Calculated properties

Compound  Symmetry  Method  Remark  Theoretical VBM–CBM gap [eV]  experimental value
Ag$_2$BeSnTe$_4$  I-42m, #121  HSE06+D3  -  0.36  -
Zr$_2$Pd  Fd-3m, #227  r²SCAN+rVV10  -  0.00  -
ordered Hf$_{0.25}$Zr$_{0.75}$O$_2$  P1, #1  G0W0 with spin-orbit coupling  -  5.87  -
post-perovskite MgGeO$_3$  Cmcm, #63  HSE06  -  4.70  MgGeO3 (Pbca): optical gap = 5.68 eV (polycrystal, 295 K, diffuse reflectance)
RhSn8Ge15O48  P1  HSE06  -  2.66  -
CaPb3Se4  Cmmm  G0W0 with spin-orbit coupling  -  0.57  -
SrLaInO$_4$  Pnma, #62  HSE06  -  4.16  -
Li$_2$SnF$_6$  P4$_2$/mnm, #136  HSE06  -  7.78  -
Zn$_7$In$_{16}$AlO$_{32}$  P-43m, #215  r²SCANh  -  0.00  -
CdC$_4$N$_2$H$_4$Cl$_2$  C2/m, #12  r²SCAN+rVV10  -  2.82  -
Tl$_2$HfSe$_3$  P2$_1$/m, #11  r²SCAN+rVV10  -  0.74  -
MgIn2GeN4  Pmn21  evGW0  -  2.45  -
Ba$_2$MnO$_4$  I4/mmm, #139  r²SCAN+U  -  0.71  -
Y$_2$SnSe  I4$_1$/amd, #141  HSE06  -  0.00  -
RhTaO4  I41md  r²SCAN+rVV10  -  1.32  -
LaSbS$_3$  P2$_1$/c, #14  G0W0 with spin-orbit coupling  -  2.71  -
mullite-type BiMn$_2$O$_5$  -  HSE06  -  2.79  band gap = 1.2 eV (approximate value)
SnVO$_4$  I4$_1$md, #109  HSE06  -  2.74  -
BaDyCuTe$_3$  Cmcm, #63  HSE06  4f levels left out  1.11  -
LaY$_{17}$Ir$_6$O$_{36}$  P1, #1  r²SCANh  -  3.49  -
Li$_3$Zn$_2$SbO$_6$  C2/m, #12  DD-r²SCANH with spin-orbit coupling  -  6.10  -
In$_3$Te  Imma, #74  HSE06  -  0.00  -
Ag$_4$Cu$_8$RhP$_3$S$_{16}$  Cm, #8  HSE06  -  1.10  -
Ti$_2$SnO$_6$  C2/m, #12  HSE06  -  4.02  -